crystal	symmetry	system	observed	theory	remark	result
Ni-Cu compound NiCu2	-	(111) slab, about 13 Å thick, with Ta for the outermost Cu	-	RPBE	-	net moment 0.2 μB per atom
α-molybdenum(IV) telluride	-	two-dimensional crystal, 3 layers	MoTe2 (P63/mmc): electron affinity 4.14 eV (film, 5.6 nm, UPS valence edge combined with the Tauc gap)	optB88-vdW	-	electron affinity 4.1 eV
Zn5S4Te	I-4m2, no. 119	(100) slab, 5.8 Å film	-	LDA	-	electron affinity 4.0 eV
rutile HfO2	P42/mnm	(001) surface, 8.0 Å film	-	MACE-MPA-0 (machine-learned potential)	-	surface energy 2.0 J/m²
Li-Ag-Sn compound Li2AgSn	Fm-3m, no. 225	neutral Ag-on-Sn antisite (Ag_{Sn}), 32-atom cell, from the pure elements	-	PBEsol+D3(BJ)	doubtful: it includes the strain energy of another functional's geometry	defect formation energy 0.7 eV
rhombohedral graphite (carbon)	R-3m, no. 166	-	a = 2.46, c = 10.1 Å (graphite, rhombohedral (β), hexagonal axes)	rev-vdW-DF2	-	lattice constant a 2.466 Å; lattice constant c 9.921 Å
cubic zirconium oxide sulfide	-	substitutional Se on the S site (Se_{S}), 1 in 8	-	LAK	doubtful: it includes the strain energy of another functional's geometry	substitution energy 0.8 eV
α-PbO2-type stannic oxide	-	(001) slab, 7.9 Å film	SnO2 (Pbcn): band gap 3.74 eV (film, optical transmission)	HSE06@PBE	-	calculated band gap 2.2 eV